Calculated properties

(010)-oriented Ti2N2O surface [Cmc2_1], d_slab = 9.0 Å
functional: PBEsol
calculated band gap: 2.07 eV

Ta2W2TiC5 [I4/mmm]
functional: PBEsol
remark: without LO-TO splitting
highest zone-center phonon frequency: 729 cm-1

Ag2GeS3 [Cmc2_1]
functional: PBEsol
lattice constant a: 11.68 Å
lattice constant b: 6.897 Å
lattice constant c: 6.431 Å
density: 4.932 g/cm³
mean distance to the nearest neighbour: 2.304 Å
shortest distance between two atoms: 2.190 Å
measured: a = 11.79, b = 7.075, c = 6.342 Å (powder XRD refinement, on the paper's own axes), density = 4.828 g/cm³ (orthorhombic, calculated from lattice parameters, X-ray)

delafossite CuInO2 [R-3m], Hg substituting for In, 1 in 7
functional: PBE+D3
remark: doubtful: a missing or small moment may come from starting with too little spin, or none
net spin moment of the cell: 0.000 μB
largest spin moment on one atom: 0.000 μB

Y3ScSi6N8O6 [Cm]
functional: LDA
remark: doubtful: it includes the strain energy of another functional's geometry
formation energy: -2.56 eV/atom

Sc2Te3 [R-3m], sheet, 1 layer
functional: MACE-MPA-0+D3(BJ) (machine-learned potential)
cleavage energy: 0.39 J/m2

PdNiInSb, (100) surface slab, thickness ≈ 7 Å, indices referred to the ordered cell, Au substituted for the outermost In
functional: PBEsol
mean distance to the nearest neighbour: 2.501 Å
height between the outermost atoms: 6.229 Å
distance from a replaced site to the nearest atom of the rest of the film: 2.477 Å

(010)-oriented TiTaNbC3 surface [Imm2], d_slab = 4.4 Å
functional: r2SCAN
work function: 3.37 eV

Ge2MnTe4 [R3m], sheet, 1 layer
functional: LDA
density of states within about 0.2 eV of the Fermi level: 0.459 states/eV per atom
spin polarisation near the Fermi level: -6.44 %
largest spin moment on one atom: 3.155 μB

InAlO3 [R32]
functional: MACE-MPA-0+D3(BJ) (machine-learned potential)
volume: 10.7 Å³/atom

ZrN [Immm]
functional: PBE
volume: 12.1 Å³/atom
measured: ZrN (Fm-3m): volume = 11.99 Å³/atom (diffraction)

InGaNAs [Pmc2_1]
functional: RPBE
density of states within about 0.4 eV of the Fermi level: 0.171 states/eV per atom

PtNiO4 [C2/m], nanosheet, 2 monolayers
functional: LDA
electron affinity: 7.11 eV

(110)-oriented GaP surface, d_slab = 9.6 Å
functional: PBE
remark: doubtful: it includes the strain energy of another functional's geometry
surface energy: 0.75 J/m2
measured: surface energy = 1.9 J/m² (zinc-blende, (110) face)

ScCl3 [R-3], nanosheet, 2 monolayers
functional: PBE+D3(BJ)
ionization energy: 8.12 eV

A15 Mo3Ge, point defect Ga_Ge, 12.5% Ga doping
functional: PBE
density of states within about 0.4 eV of the Fermi level: 0.517 states/eV per atom